Computed values

InAg (C2/m, no. 12)
functional: PBE
density of electronic states g(E) within roughly 0.4 eV on either side of the Fermi level: 0.319 states/eV per atom

GeC, atomically thin sheet, bilayer, 0° twist, C at the hollow site
functional: HSE06
calculated VBM–CBM gap: 2.45 eV

PtNiRu<sub>2</sub>GeSi<sub>3</sub> (Pm, no. 6), superlattice with 1/1 periodicity
functional: MACE-MPA-0 (machine-learned potential)
bulk modulus K: 170 GPa

W<sub>2</sub>Ta<sub>2</sub>TiZr (Pmma, no. 51), superlattice with 1/1 periodicity
functional: PET-OMAD-S (machine-learned potential)
G<sub>VRH</sub>: 63.12 GPa
VRH Young's modulus: 170.1 GPa

Li2TaNbO6 (R3)
functional: r²SCAN
atomic volume: 10.5 Å³/atom

SnSiC<sub>2</sub> (P6<sub>3</sub>mc, no. 186)
functional: GLLB-SC
m<sub>h</sub>* (harmonic average over directions): 0.496 m_e

InTe, atomically thin sheet, bilayer, 180° twist, Te on top of Te
functional: PBE+D3(BJ)
EA: 3.92 eV

SnPb<sub>5</sub>Se<sub>6</sub> (C2/m, no. 12)
functional: PET-OMat-S (machine-learned potential)
atomic volume: 29.7 Å³/atom

full-Heusler FeCo<sub>2</sub>Si
functional: r²SCAN
remark: doubtful
density of electronic states g(E) within roughly 0.4 eV on either side of the Fermi level: 0.257 states/eV per atom
spin polarisation of the electronic states near the Fermi level: 15.79 %

Zn2GeSe2S2 (Fmm2), 1 + 1 superlattice
functional: PBE+D3+U
remark: doubtful
effective mass of electrons: 0.61 m_e

VAsBr, atomically thin sheet, bilayer, 0° twist, As at the hollow site
functional: LDA
magnetization M: 0.15 μ_B/atom

GaInS<sub>2</sub>, atomically thin sheet, 2L, parallel, top-layer S over bottom-layer Ga
functional: LDA
remark: doubtful
EA: 4.59 eV

Ba2NbTiO6 (P4/mmm)
functional: PBEsol
E<sub>f</sub>: -3.11 eV/atom

LaGdO<sub>3</sub> (P3m1, no. 156)
functional: PBEsol
a-axis length: 3.811 Å
c: 5.931 Å
density: 7.662 g/cm3
nearest-neighbor distance averaged over all atoms: 2.335 Å
average nearest-neighbor distance around La (CN = 7): 2.474 Å

WSeTe, atomically thin sheet, 2L, θ = 180°, Te atop W
functional: LDA
remark: doubtful
EA: 4.43 eV

CuBa<sub>2</sub>O<sub>2</sub>Br (R-3m, no. 166)
functional: B3LYP
calculated VBM–CBM gap: 4.22 eV

NbTaP<sub>2</sub> (Imm2, no. 44)
functional: r²SCAN
remark: doubtful: it includes the strain energy of another functional's geometry
E<sub>f</sub>: -1.07 eV/atom

V2TaTiC4 (P2/m), 1 + 1 superlattice
functional: PBE
atomic volume: 9.9 Å³/atom

D019 GaTi<sub>3</sub> (P6<sub>3</sub>/mmc, no. 194)
functional: PBEsol
a-axis length: 5.617 Å
c: 4.588 Å
density: 5.651 g/cm3
nearest-neighbor distance averaged over all atoms: 2.760 Å
average nearest-neighbor distance around Ga (CN = 12): 2.799 Å
experimental value: a = 5.742, c = 4.635 Å (diffraction)

InSe, atomically thin sheet
functional: PBE+D3(BJ)
a-axis length: 4.013 Å
nearest-neighbor distance averaged over all atoms: 2.656 Å
out-of-plane distance between the outermost atoms: 5.384 Å

Co<sub>2</sub>CaSrO<sub>4</sub> (P4/mmm, no. 123), superlattice with 2/2 periodicity
functional: PBE
atomic volume: 12.5 Å³/atom

Ag2PdSn (Pmn21)
functional: PBEsol
density of electronic states g(E) within roughly 0.4 eV on either side of the Fermi level: 0.352 states/eV per atom

Zn<sub>2</sub>TeS (Cm, no. 8)
functional: PBEsol
atomic volume: 23.4 Å³/atom

Ru<sub>4</sub>NbTaTi<sub>2</sub> (P4/mmm, no. 123)
functional: WC
remark: doubtful: it includes the strain energy of another functional's geometry
E<sub>f</sub>: -0.49 eV/atom

Hf<sub>2</sub>HgZnO<sub>6</sub> (R32, no. 155), superlattice with 1/1 periodicity
functional: mBJ
calculated VBM–CBM gap: 3.44 eV

SnSi (R-3m, no. 166)
functional: r²SCAN
atomic volume: 27.1 Å³/atom

tetragonal WSi<sub>2</sub>
functional: PET-OMAD-S (machine-learned potential)
E<sub>f</sub>: -0.44 eV/atom
experimental value: formation enthalpy -22.168 kcal/mol (298 K)

InAlTi<sub>4</sub>N<sub>2</sub> (P-6m2, no. 187), superlattice with 1/1 periodicity
functional: r²SCAN
E<sub>f</sub>: -1.26 eV/atom

PtO<sub>2</sub>, atomically thin sheet
functional: MS2
calculated VBM–CBM gap: 2.02 eV

LuSbN2F2 (P-4m2)
functional: PBE
a-axis length: 3.669 Å
c: 5.755 Å
density: 7.777 g/cm3
nearest-neighbor distance averaged over all atoms: 2.108 Å
average nearest-neighbor distance around N (CN = 2): 2.135 Å

PdBr<sub>2</sub> (R-3m, no. 166)
functional: rev-vdW-DF2
E<sub>f</sub>: -0.36 eV/atom
experimental value: PdBr2 (P21/c): formation enthalpy -104.2 kJ/mol (298 K)

VWSeSTe<sub>2</sub> (P3m1, no. 156), superlattice with 1/1 periodicity
functional: LDA
density of electronic states g(E) within roughly 0.4 eV on either side of the Fermi level: 0.413 states/eV per atom
spin polarisation of the electronic states near the Fermi level: -13.60 %
maximum local spin moment: 0.561 μ_B